Simulation summary

* NiPdIn2 (Pmm2), (001)-plane biaxial strain: +1%, cell clamped out of plane: MACE-MPA-0 (machine-learned potential) strain energy per atom 2.530 meV atom⁻¹, average in-plane stress (tensile positive) 2.334 GPa
* bromoform (CHBr3) (P63), P = 2 GPa: rVV10 volume per atom 21 A^3/atom
* AgGaS2 (P-4m2): PET-OMat-S (machine-learned potential) Hill-averaged shear modulus GH 22.66 GPa, polycrystalline Young's modulus (Hill) 60.51 GPa, elastic stiffness coefficient c11 96.91 GPa, elastic stiffness coefficient c12 29.46 GPa, elastic stiffness coefficient c13 51.78 GPa, elastic stiffness coefficient c33 94.66 GPa; vs experiment: AgGaS2 (I-42d): shear modulus = 19 GPa, Young's modulus = 52 GPa
* VW8 (I4/mmm), [100]–[001] shear strain: +5.4%: r²SCAN average distance from each atom to its closest neighbor 2.669 angstrom, minimum first-shell distance around V 2.664 angstrom, maximum first-shell bond length around vanadium 2.766 angstrom
* Hf3Sn (P63/mmc): SevenNet-l3i5 (machine-learned potential) volume per atom 22 A^3/atom
* HfTiSSe3 (Pm): r2SCAN+D3(BJ) formation enthalpy -1.5 eV/atom
* Cu2HgSnSSe3 (Aem2): HSE06 N(E) within ~0.4 eV of EF 0.051 states/eV per atom
* BaCu2O2 (I41/amd): HSE06 crystallographic density Dx 5.910 g/cc, average distance from each atom to its closest neighbor 1.997 angstrom, lattice parameter a 5.754 angstrom, average distance from the Ba site to its 6 nearest neighbors 2.794 angstrom; vs experiment: a = 5.722, c = 10.064 Å (diffraction)
* PuRh3 (Pm-3m), +1% biaxial strain parallel to (110): r²SCAN crystallographic density Dx 14.53 g/cc, average distance from each atom to its closest neighbor 2.780 angstrom, minimum first-shell distance around Pu 2.780 angstrom, maximum first-shell bond length around plutonium 2.835 angstrom, lattice strain perpendicular to the (110) planes -0.942 %
* Mo2Co2Al (Immm): PBEsol volume per atom 13 A^3/atom
* CoAg2Cu2 (I4/mmm), +1% biaxial strain parallel to (001): r²SCAN volume per atom 14 A^3/atom
* Mg2Pb2P3As (C2), at the lattice parameters of Mg2Sn2P3As: SCAN0 theoretical lowest direct band-gap energy E_dir 1.949 eV
* ZrRuSi (P-62m), +4.5% [11-20] uniaxial strain: TM volume per atom 16 A^3/atom; vs experiment: unstrained ZrRuSi (P-62m): volume = 15.78 Å³/atom (diffraction)
* Sc5MnPd4 (P4/mmm): HISS total magnetic moment per atom 0.4 μ_B/atom
* HfZr3O8 (I-42m): TPSS volume per atom 11 A^3/atom
* C4H5F3O3 (P-1): TPSSh theoretical lowest direct band-gap energy E_dir 6.360 eV
* Ru3CoCu6Al2 (Cm), +4.5% uniaxial strain along [010], other dimensions held: r²SCAN N(E) within ~0.4 eV of EF 0.556 states/eV per atom, spin polarization P close to the Fermi level -11.70 %, largest local magnetic moment (spin contribution) 2.096 Bohr magnetons
* Pb5Se4Te (P63/mmc): HSE06 theoretical lowest direct band-gap energy E_dir 1.330 eV
* Pt4CuAl5 (P4/mmm): HSE06 N(E) within ~0.2 eV of EF 0.190 states/eV per atom
* delafossite ScAgO2 (R-3m): SevenNet-l3i5 (machine-learned potential) volume per atom 14 A^3/atom
* Pt5NiSnSi2 (I-4m2): PBEsol theoretical band-gap energy 0.0 eV
* Ba2AuO2Br (R-3m): r²SCAN volume per atom 27 A^3/atom
* Ru4Pd4Ni (I4/mmm): r²SCAN theoretical band-gap energy 0.0 eV
* C6H8Ga2O4 (P-1): r2SCAN+D3(BJ) (remark: without LO-TO splitting) top zone-centre optical mode 3534 cm-1
* FeSn5 (I4/mcm): r²SCAN N(E) within ~0.4 eV of EF 0.469 states/eV per atom, spin polarization P close to the Fermi level -4.78 %, Hill-averaged shear modulus GH 16.22 GPa, polycrystalline Young's modulus (Hill) 44.48 GPa, elastic stiffness coefficient c11 80.62 GPa, elastic stiffness coefficient c12 35.99 GPa
* VFeCoGa (F-43m), +0.8% uniaxial strain along [001]: PBEsol N(E) within ~0.2 eV of EF 0.819 states/eV per atom, avg. Fermi velocity vF 1.470 10⁵ m/s, spin polarization P close to the Fermi level 79.84 %, largest local magnetic moment (spin contribution) 0.546 Bohr magnetons, MAE per atom (> 0 for easy axis) 0.004 meV atom⁻¹, Ku 0.058 MJ/m³
* Mn3Pt2Fe3 (R-3m), P = 4.5 GPa: PBEsol+DMFT (remark: not the ground state) max. long-lived d moment (PM state) 3.232 Bohr magnetons, maximum short-time (τ = 0) d-shell moment 3.463 Bohr magnetons
* Ru2PdNiSiGe3 (P1), ordered P1 structure with 50% unlike-atom pairs: HSE06 N(E) within ~0.4 eV of EF 0.229 states/eV per atom
* Ca5Bi2O2 (P4/mmm), +1.2% biaxial strain parallel to (001): PBEsol volume per atom 24 A^3/atom
* Ca4MgTe5 (R-3m), at 6 GPa: PBEsol average electron effective mass 0.31 m_e
* Cu6GaSb (Pmm2), [001]–[100] shear strain: +2.25%: r²SCAN average distance from each atom to its closest neighbor 2.573 angstrom, minimum first-shell distance around Sb 2.673 angstrom, maximum first-shell bond length around antimony 2.750 angstrom
* Pt4MgGa5 (Cm), +2% [001] uniaxial strain: HSE06 volume per atom 17 A^3/atom